Calculated properties

crystal & symmetry & system & functional & remark & result & measured \\
\hline
trigonal AuCu3Sn4 & #164 & - & DFT (PBEsol) & - & calculated Eg 0.00 eV & - \\
trigonal Sc2CI2 & #164 & (0001) in-plane biaxial strain of -1.5%, no out-of-plane cell relaxation & r2SCAN+D3(BJ) & - & energy relative to the unstrained structure 6.602 meV/atom; ⟨σ∥⟩ (tension positive) -3.042 GPa & - \\
rhombohedral Mg3In2O6 & #160 & - & DFT (PBEsol) & - & E_form -2.14 eV atom⁻¹ & - \\
hexagonal Li2Ba2PBi & #187 & - & r2SCAN meta-GGA & - & hole effective mass (harmonic mean over directions) 0.290 m₀ & - \\
hexagonal LaCuAl & #187 & - & MS-PBEl & - & E_form -0.30 eV atom⁻¹ & - \\
LiMnN & Pmn21 & - & DFT (PBEsol) & - & theoretical density 4.445 g/cc; average nearest-neighbor distance ⟨dNN⟩ 1.882 Å; length of lattice vector a 2.762 Å; lattice constant b 4.705 Å; length of lattice vector c 4.363 Å; ⟨d⟩ from the Mn site to its 3 NNs 1.835 Å & - \\
MgAg2Cd & P4/mmm & - & r2SCAN meta-GGA & doubtful & avg. Fermi velocity vF 12.86 10⁵ m/s & - \\
monoclinic CuAgSiSSe2 & #4 & - & r2SCAN+D3(BJ) & doubtful: it includes the strain energy of another functional's geometry & E_form -0.37 eV atom⁻¹ & - \\
tetragonal BaSmFe2O5 & #123 & - & SevenNet-0 (machine-learned potential) & without LO-TO splitting & highest phonon wavenumber at q = 0 (without LO–TO splitting) 454 cm^-1 & - \\
ZrGe3O8 & C2/m & - & DFT (PBEsol) & - & cell volume per atom 10.2 Å³ per atom & - \\
hexagonal TiMoS2Te2 & #187 & (0001)-plane biaxial strain: +1.5% & DFT-LDA & - & calculated Eg 0.00 eV & - \\
orthorhombic MoNi5 & #65 & - & EAM (force field) & without LO-TO splitting & highest phonon wavenumber at q = 0 (without LO–TO splitting) 310 cm^-1 & - \\
monoclinic C14H8S2 & #14 & - & r2SCAN+D3(BJ) & - & compression modulus 12 GPa & - \\
monoclinic Au6In2Bi & #12 & - & r2SCAN meta-GGA & - & E_form -0.05 eV atom⁻¹ & - \\
cubic SrPbGe2O6 & #225 & +0.75% strain applied along the [111] axis & r2SCAN meta-GGA & - & cell volume per atom 11.3 Å³ per atom & - \\
AlMo5 & Cmmm & - & HISS & - & N(E) within ~0.2 eV of EF 0.658 states/eV per atom & - \\
tetragonal CO2 & #136 & - & HSE06+D3 & - & length of lattice vector c 4.816 Å; theoretical density 1.607 g/cc; average nearest-neighbor distance ⟨dNN⟩ 1.162 Å & CO2 (solid, Pa-3): density = 1.56 g/cm³ (solid) \\
CdSc2O4 & P-42m & - & r2SCAN meta-GGA & - & hole effective mass (harmonic mean over directions) 1.945 m₀; Hill shear modulus 22.73 GPa; Young's modulus E in the Hill approximation 62.25 GPa; elastic constant C11 101.3 GPa; elastic constant C12 84.91 GPa & - \\
Y2CrMoCSi2 & Cm & - & r2SCAN+rVV10 & - & cell volume per atom 16.6 Å³ per atom & - \\
tetragonal Mo4IrCoSi2 & #115 & - & DFT (PBEsol) & - & total magnetic moment per atom 0.15 μB per atom & - \\
tetragonal Pt3In & #139 & +2.4% strain applied along the [110] axis & SevenNet-0 (machine-learned potential) & - & cell volume per atom 16.9 Å³ per atom & unstrained Pt3In (Pm-3m): volume = 15.86 Å³/atom (diffraction) \\
Sn2Pt3S5Se5 & P3m1 & - & r2SCAN+D3(BJ) & - & length of lattice vector a 3.675 Å; length of lattice vector c 27.98 Å; theoretical density 6.989 g/cc; average nearest-neighbor distance ⟨dNN⟩ 2.517 Å; minimum first-shell distance around S 2.428 Å; first-shell S bond distance (max.) 2.583 Å & - \\
Sr5N2SeS & Cm & - & HSE06 hybrid DFT & - & E_form -1.23 eV atom⁻¹ & - \\
monoclinic Ba2YInAg2S2Se4 & #12 & uniaxial [100] strain of +1.5%, laterally clamped & DFT (PBEsol) & - & calculated Eg (direct) 0.546 eV & - \\
tetragonal TiSiC2 & #115 & - & PET-MAD-S 1.6 (machine-learned potential) & - & Hill shear modulus 81.89 GPa; Young's modulus E in the Hill approximation 214.8 GPa; elastic constant C11 359.4 GPa; elastic constant C12 71.15 GPa; elastic constant C13 142.1 GPa; elastic constant C33 276.3 GPa & - \\
tetragonal Nb2Mn & #139 & - & DFT (PBEsol) & - & N(E) within ~0.2 eV of EF 0.542 states/eV per atom; avg. Fermi velocity vF 5.671 10⁵ m/s & - \\
orthorhombic Mn2Fe3Ga3 & #47 & - & DFT (PBEsol) & - & N(E) within ~0.2 eV of EF 0.685 states/eV per atom; spin polarization ratio near the Fermi energy -45.38 %; largest on-site spin moment 2.492 μ_B & - \\
triclinic Mg4ZrTiO8 & #2 & - & DFT (PBEsol) & - & hole effective mass (harmonic mean over directions) 0.899 m₀ & - \\
orthorhombic Mg2PdO3 & #71 & - & SevenNet-0 (machine-learned potential) & - & highest zone-center phonon frequency of the computed cell 395.3 cm^-1 & - \\
Zr4Ir4Si3Ge & Pm & - & r2SCAN+rVV10 & - & N(E) within ~0.4 eV of EF 0.504 states/eV per atom & - \\
monoclinic Ag2CdGeSe3Te & #8 & - & DFT (PBEsol) & - & E_form -0.21 eV atom⁻¹ & - \\
trigonal NaLiCuF6 & #163 & - & PBEsol+U & - & total magnetic moment per atom 0.11 μB per atom & - \\